Simulation summary

When W2SiGe (P2/m) is calculated with PET-OMAD-S (machine-learned potential), the GH is 68.40 GPa, the E_VRH is 184.0 GPa, the νH is 0.345, the polycrystalline longitudinal sound velocity is 4.703 km/s, the aggregate shear-wave velocity VS is 2.288 km/s and the θD from elastic constants is 311.1 K. When Sr2GeO4 (P21/m) is calculated with HSE06, the calculated band gap Eg is 5.4 eV. When GaCl3 (R-3) (P = 3 GPa) is calculated with LDA, the volume per atom is 20 Å^3/atom. In experiments on GaCl3 (C2/m) at ambient pressure, the volume is 29.31 Å³/atom (diffraction). When anatase TiO2 (I41/amd) (uniaxial [100] strain of +1.5%) is calculated with GFN1-xTB (tight binding), the strain energy per atom is 0.602 meV/atom and the stress along the uniaxial loading direction (positive for tension) is 1.310 GPa. When BSe (R-3m) (-0.8% biaxial strain in the (0001) plane) is calculated with mBEEF (remark: doubtful: the cell may not be fully relaxed), the calculated band gap Eg is 2.4 eV. When CO2 phase I (P = 2 GPa) is calculated with DD-RSH-CAM, the calculated band gap Eg is 12.5 eV. When InGeAsS (P3m1) is calculated with PET-OMAD-S+D3(BJ) (machine-learned potential), the volume per atom is 23 Å^3/atom. We ran r2SCAN on ZrScRu2Co4C2 (I4/mmm) and found that its heat of formation is -0.2 eV per atom. When Cd3HgS3Se (P3m1) is calculated with PBEsol, the θD from elastic constants is 191.1 K. When Rb3TeO3F3 (R3) is calculated with r2SCAN, the heat of formation is -2.1 eV per atom. When Ni3InSn2 (Cmmm) is calculated with HSE06, the electronic DOS in a window of about ±0.4 eV centered on the Fermi energy is 0.255 states/eV per atom. When ZnCdHg3STe4 (Cm) is calculated with PBEsol, the heat of formation is -0.3 eV per atom. We ran r2SCAN on RuAl2 (I4/mmm) (uniaxial [110] strain of -1.5%) and found that its volume per atom is 14 Å^3/atom. We ran HSE06 on Ba2RuRhPb2 (P-4m2) and found that its incompressibility is 35 GPa. When Y2AlN3 (Immm) is calculated with PBE0+SOC, the volume per atom is 13 Å^3/atom. We ran rVV10 on BaSeSO6 (R3) (+1.6% biaxial strain in the (0001) plane, other dimensions held) (remark: without LO-TO splitting) and found that its top zone-centre optical mode is 1166 cm^-1. When Ga3BN2P2 (P-4m2) is calculated with PBEsol, the volume per atom is 13 Å^3/atom. When Zr3PdAu5Al3 (Imm2) is calculated with PBEsol, the volume per atom is 17 Å^3/atom. When L12 VRh3 is calculated with r2SCAN, the lowest optical-branch frequency at the BZ center (negative for an imaginary mode) is 129.1 cm^-1. When VCuAl2 (P4/mmm) is calculated with LDA, the volume per atom is 13 Å^3/atom. We ran r2SCAN+D3(BJ) on Ba2V2Se2OF2 (I4/mmm) (uniaxial [100] strain of -1.5%) (remark: not the ground state) and found that its volume per atom is 19 Å^3/atom. When SrNiZnAl2 (I4mm) is calculated with SCAN (remark: doubtful: it includes the strain energy of another functional's geometry), the heat of formation is -0.4 eV per atom. When CuRh2Al4 (Cmmm) is calculated with PBEsol, the volume per atom is 14 Å^3/atom. When HgIn2Se4 (I-4) is calculated with PET-OMAD-S (machine-learned potential), the C44 is 23.60 GPa, the νH is 0.257, the polycrystalline longitudinal sound velocity is 2.837 km/s, the aggregate shear-wave velocity VS is 1.623 km/s and the θD from elastic constants is 176.3 K.